First-principles data

| Formula | Space group | System | expt. | Functional | Vacuum work function [eV] |
|---|---|---|---|---|---|
| C15 ScNi2 (3 1 1) | - | no spin | - | r2SCAN | 3.91 |
| Hf3 Mn1 N1 (1 3 0) | Cmcm, orthorhombic | - | - | r2SCAN | 4.03 |
| perovskite SrCoO3 (1 1 0) | - | - | - | r2SCAN | 5.75 |
| Al1 Co2 Cr1 (1 1 0) | Fm-3m, cubic | - | - | r2SCAN | 4.70 |
| Fe7 Ni5 (1 1 3) | P4/mmm, tetragonal | - | - | r2SCAN | 4.93 |
| Au2 Cd1 Li1 (1 1 2) | I-4m2, tetragonal | - | - | r2SCAN | 4.29 |
| Ho3AlC3 | Pmma | (210) surface | - | r2SCAN | 2.94 |
| HfNb2Mo | Immm | (013) surface | - | r2SCAN | 3.71 |
| Al1 C1 Mn2 (10-12) | P63/mmc, hexagonal | - | - | r2SCAN | 4.29 |
| Ba1 P2 Pd3 (1 0 -1) | C2/m, monoclinic | - | - | r2SCAN | 2.71 |
| Mn2 Pd3 Sn1 (0 0 1) | C2/m, monoclinic | - | - | r2SCAN | 3.90 |
| Pt2 Re1 Rh2 (1 0 -1) | C2/m, monoclinic | - | - | r2SCAN | 4.88 |
| Cu2 Li1 P2 (1 0 3) | I4/mmm, tetragonal | - | - | r2SCAN | 4.81 |
| Ho2Th | Immm | (001) surface | - | r2SCAN | 3.07 |
| Bi3 S2 Se1 (0001) | P-3m1, trigonal | - | - | r²SCAN+D4 | 4.98 |
| WTc2Si | Fm-3m | (110) surface | - | r2SCAN | 4.66 |
| Ti2NbAl | Cmcm | (010) surface | - | r2SCAN | 4.53 |
| B2 V3 (1 1 1) | P4/mbm, tetragonal | - | - | r2SCAN | 4.62 |
| Nb4CoSi | P4/mcc | (221) surface, no spin | - | r2SCAN | 4.09 |
| MnCoB3 | Cmcm | (131) surface | - | r2SCAN | 5.01 |
| A15 Cr3Si (1 1 1) | - | no spin | Cr3Si (phase not stated): work function = 3.23 eV (1400 K, thermionic emission) | PBEsol | 4.38 |
| Co3 Mn5 (1 0 3) | P4/mmm, tetragonal | - | - | r2SCAN | 4.20 |
| hollandite KV4O8 (1 1 0) | - | - | - | r2SCAN | 3.30 |
| Al2 Ge1 Mn3 (1 3 1) | Cmmm, orthorhombic | - | - | r2SCAN | 4.54 |
| Sc3ZnGa2 | P-3m1 | (01-11) surface | - | r2SCAN | 3.79 |
| face-centered cubic Rh (1 1 1) | - | - | work function = 5.4 eV (fcc, (111) face) | r2SCAN | 5.14 |
| Er1 Ge1 Ni1 Si2 (0 1 0) | Cmmm, orthorhombic | no spin | - | r2SCAN | 5.16 |
| Al3 C4 Y5 (3 1 -2) | C2/m, monoclinic | - | - | r2SCAN | 3.50 |
| ThSi | Pnma | (102) surface | - | PBEsol | 3.58 |
| Li6 Pd1 Zn2 (10-11) | R-3m, rhombohedral | - | - | r2SCAN | 2.93 |
| Fe1 Ge1 Mn1 (10-12) | P-3m1, trigonal | - | - | r2SCAN | 4.43 |
| Sc2NbNi9 | P63/mmc | (10-12) surface, no spin | - | r2SCAN | 4.29 |